First-principles data

rosiaite-type SrSb₂O₆
functional: MACE-MPA-0 (machine-learned potential)
atomic volume: 15.0 Å³ per atom
lab value: volume = 14.35 Å³/atom (294 K, diffraction)